Simulation summary

r2SCAN+U run on NiMn(CO3)2 (R-3) finished: average volume per atom = 9.7 Å³/atom
DFT (r2SCAN) run on rhombohedral Zr6Ta3Mo2C9 (R-3m), no spin finished: average volume per atom = 12.8 Å³/atom
r2SCAN+rVV10 run on Ni6SbN2 (P-31m) finished: average volume per atom = 12.5 Å³/atom
DFT-PBE run on tetragonal BaYMn2O5 (P4/mmm) finished: average volume per atom = 13.0 Å³/atom; vs lab value: BaYMn2O5 (P4/nmm): volume 13.08 Å³/atom (diffraction)